{"formula": "Al4Sb3Se", "sg": "Pmm2", "xc": "SevenNet-l3i5 (machine-learned potential)", "remark": "without LO-TO splitting", "top optical phonon [cm-1]": 238}
{"formula": "Au₂Pt", "sg": "P3̄m1", "xc": "PBEsol+SOC", "remark": "without LO-TO splitting", "top optical phonon [cm-1]": 151}
{"formula": "InHg₂CuSe₄", "sg": "I4̄", "case": "-0.5% isotropic strain within the (001) plane", "xc": "SevenNet-0 (machine-learned potential)", "remark": "without LO-TO splitting", "top optical phonon [cm-1]": 192}
{"formula": "Al₅Pt₄Rh", "sg": "P4/m", "xc": "PBEsol", "remark": "without LO-TO splitting", "top optical phonon [cm-1]": 356}
{"formula": "ZnO", "case": "+2.4% isotropic strain within the (101̄0) plane", "xc": "r2SCAN", "remark": "without LO-TO splitting", "top optical phonon [cm-1]": 531, "observed": "unstrained ZnO (P63mc): highest zone-centre phonon = 551.7 cm⁻¹ (single crystal, 10 K, inelastic neutron scattering)"}
{"formula": "CrZnF₆", "sg": "R3̄", "xc": "GAM", "remark": "without LO-TO splitting", "top optical phonon [cm-1]": 590}
{"formula": "COS", "sg": "R3m", "case": "at 4.5 GPa", "xc": "r2SCAN+D3(BJ)", "remark": "without LO-TO splitting", "top optical phonon [cm-1]": 2048, "observed": "COS (R3m): highest zone-centre phonon = 2004 cm⁻¹ (film, 65 K, infrared transmission at normal incidence)"}
{"formula": "Al3Ga3P4As2", "sg": "P3m1", "xc": "r2SCAN", "remark": "without LO-TO splitting", "top optical phonon [cm-1]": 461}
{"formula": "NiV₅", "sg": "Cmmm", "case": "lattice parameters set to V₅Pt values", "xc": "PBEsol", "remark": "without LO-TO splitting", "top optical phonon [cm-1]": 277}
{"formula": "chalcostibite CuSbS2", "sg": "Pnma", "case": "+1% uniaxial strain along [001]", "xc": "PBEsol", "remark": "without LO-TO splitting", "top optical phonon [cm-1]": 341, "observed": "CuSbS2 (chalcostibite, Pnma): highest zone-centre phonon = 335 cm⁻¹ (film, Raman)"}
{"formula": "HfTlS₂Cl", "sg": "P2₁/m", "xc": "r2SCAN", "remark": "without LO-TO splitting", "top optical phonon [cm-1]": 335}
{"formula": "KCsBr₂", "sg": "R3̄m", "case": "at p = 1 GPa", "xc": "HSE12", "remark": "without LO-TO splitting", "top optical phonon [cm-1]": 125}
{"formula": "Mo₂YSi₂C", "sg": "P4/mmm", "xc": "SevenNet-l3i5 (machine-learned potential)", "remark": "without LO-TO splitting", "top optical phonon [cm-1]": 502}
{"formula": "Ni₂TiSi₂", "sg": "I4/mmm", "xc": "HSEsol", "remark": "without LO-TO splitting", "top optical phonon [cm-1]": 571}
{"formula": "Ag4Zn2InGa", "sg": "Cmmm", "case": "-0.75% uniaxial strain along [001]", "xc": "r2SCAN", "remark": "without LO-TO splitting", "top optical phonon [cm-1]": 171}
{"formula": "Sc₂OS", "sg": "R3̄m", "xc": "SevenNet-l3i5 (machine-learned potential)", "remark": "without LO-TO splitting", "top optical phonon [cm-1]": 504}
{"formula": "ReRbCl₆", "sg": "R3̄", "case": "-0.5% isotropic strain within the (101̄0) plane", "xc": "r2SCAN", "remark": "without LO-TO splitting", "top optical phonon [cm-1]": 373}
{"formula": "Li2AgBiBr6", "sg": "R3", "case": "+3% biaxial strain in the (0001) plane", "xc": "r2SCAN+D3(BJ)", "remark": "without LO-TO splitting", "top optical phonon [cm-1]": 225}
{"formula": "AlIrOsZr", "sg": "F4̄3m", "xc": "PBEsol", "remark": "without LO-TO splitting", "top optical phonon [cm-1]": 287}
{"formula": "Pd₂HfMg", "sg": "Fm3̄m", "xc": "AM05", "remark": "without LO-TO splitting", "top optical phonon [cm-1]": 272}
{"formula": "HfNbCN", "sg": "R3m", "xc": "r2SCAN", "remark": "without LO-TO splitting", "top optical phonon [cm-1]": 646}
{"formula": "ZnSb₂S", "sg": "R3m", "xc": "r2SCAN+D3(BJ)", "remark": "without LO-TO splitting", "top optical phonon [cm-1]": 297}
{"formula": "AgCsTe", "sg": "P4/nmm", "xc": "r2SCAN", "remark": "without LO-TO splitting", "top optical phonon [cm-1]": 103}
{"formula": "ScZrN2", "sg": "P4/mmm", "case": "-0.5% uniaxial strain along [110]", "xc": "PBEsol", "remark": "without LO-TO splitting", "top optical phonon [cm-1]": 524}
{"formula": "GeCl₃", "sg": "R3̄", "xc": "optB88-vdW", "remark": "without LO-TO splitting", "top optical phonon [cm-1]": 399}
{"formula": "Zn₅Au", "sg": "P6̄2m", "case": "at p = 7.5 GPa", "xc": "PET-OMAD-S (machine-learned potential)", "remark": "without LO-TO splitting", "top optical phonon [cm-1]": 233}
{"formula": "Sr₂GeO₄", "sg": "I4/mmm", "case": "+1.5% isotropic strain within the (001) plane", "xc": "r2SCAN", "remark": "without LO-TO splitting", "top optical phonon [cm-1]": 584}
{"formula": "Mg3N2", "sg": "R-3c", "case": "+0.5% uniaxial strain along [0001]", "xc": "PBEsol", "remark": "without LO-TO splitting", "top optical phonon [cm-1]": 552}
{"formula": "AlGaIn₂P₄", "sg": "Cm", "xc": "PBEsol", "remark": "without LO-TO splitting", "top optical phonon [cm-1]": 420}
{"formula": "β-HgS", "case": "under uniaxial strain of +1% in the [001] direction", "xc": "optPBE-vdW", "remark": "without LO-TO splitting", "top optical phonon [cm-1]": 153, "observed": "HgS (F-43m): highest zone-centre phonon = 177 cm⁻¹ (film, optical spectra)"}
{"formula": "Ba2Ag5LaSe5S", "sg": "Cm", "case": "-1% biaxial strain in the (010) plane", "xc": "r2SCAN", "remark": "without LO-TO splitting", "top optical phonon [cm-1]": 231}
{"formula": "HfTe₂", "sg": "P6₃mc", "case": "at p = 1.5 GPa", "xc": "r2SCAN+D3(BJ)", "remark": "without LO-TO splitting", "top optical phonon [cm-1]": 193}